[HSE06 hybrid DFT] schafarzikite-type zinc antimonite: computed smallest valence-to-conduction band separation at the same k-point = 3.75 eV, density ρ = 5.60 g/cc, ΔE vs. competing phases = 6 meV/atom
[HSE06 hybrid DFT] monoclinic LuO₉Ta₃ [P2₁/m, No. 11]: computed smallest valence-to-conduction band separation at the same k-point = 4.28 eV, computed E_g (with SOC) = 4.10 eV
[HSE06 hybrid DFT] hexagonal BaBe₂O₄Zn [P6̄2c, No. 190]: computed smallest valence-to-conduction band separation at the same k-point = 4.38 eV, computed E_g (with SOC) = 4.36 eV
[PBE0] ScNb3O9 [C2/c]: computed smallest valence-to-conduction band separation at the same k-point = 6.01 eV, density ρ = 3.17 g/cc, ΔE vs. competing phases = 100 meV/atom
[HSE06 hybrid DFT] monoclinic O₅PaSb [C2/c, No. 15]: computed smallest valence-to-conduction band separation at the same k-point = 4.68 eV, computed E_g (with SOC) = 4.46 eV
[HSE06 hybrid DFT] hexagonal aluminum monoselenide [P6₃/mmc, No. 194]: computed smallest valence-to-conduction band separation at the same k-point = 2.96 eV
[HSE06 hybrid DFT] NaGdCl4 [P-1]: computed smallest valence-to-conduction band separation at the same k-point = 5.72 eV, computed E_g (with SOC) = 5.46 eV
[HSE06 hybrid DFT] monoclinic SSb₄Te₅ [Cm, No. 8]: computed smallest valence-to-conduction band separation at the same k-point = 0.36 eV
[HSE06 hybrid DFT] orthorhombic hafnium titanate [P2₁2₁2, No. 18]: computed smallest valence-to-conduction band separation at the same k-point = 4.38 eV, computed E_g (with SOC) = 4.38 eV, density ρ = 7.19 g/cc, ΔE vs. competing phases = 56 meV/atom; vs measured: HfTiO4 (Pbcn): density 7.21 g/cm³; HfTiO4 (orthorhombic, Pbcn): optical gap 3.42 eV (film, annealed, indirect allowed transition, XPS Hf:Ti 0.38:0.62, optical absorption)
[HSE06 hybrid DFT] orthorhombic germanium selenide: computed smallest valence-to-conduction band separation at the same k-point = 1.38 eV; vs measured: smallest direct gap 1.15 eV (single crystal, room-temperature absorption)
[HSE06 hybrid DFT] monoclinic Ca₄O₅Sr [C2/m, No. 12]: computed smallest valence-to-conduction band separation at the same k-point = 5.48 eV, density ρ = 3.76 g/cc, ΔE vs. competing phases = 19 meV/atom
[HSE06 hybrid DFT] rhombohedral zirconium disulfide [R3̄m, No. 166]: computed smallest valence-to-conduction band separation at the same k-point = 2.39 eV, computed E_g (with SOC) = 1.74 eV; vs measured: ZrS2 (1T, P-3m1): band gap 1.68 eV
[HSE06 hybrid DFT] monoclinic K₂S₃Sn₂ [P2₁/c, No. 14]: computed smallest valence-to-conduction band separation at the same k-point = 2.62 eV
[r2SCAN meta-GGA] tetragonal copper(II) tantalate [P4₂/mnm, No. 136]: computed smallest valence-to-conduction band separation at the same k-point = 0.53 eV
[HSE06 hybrid DFT] tetragonal Cu₄P₈Si [I4₁/a, No. 88]: computed smallest valence-to-conduction band separation at the same k-point = 2.04 eV
[HSE06 hybrid DFT] monoclinic LaNaO₆SbSc [Pc, No. 7]: computed smallest valence-to-conduction band separation at the same k-point = 5.79 eV, density ρ = 5.62 g/cc, ΔE vs. competing phases = 10 meV/atom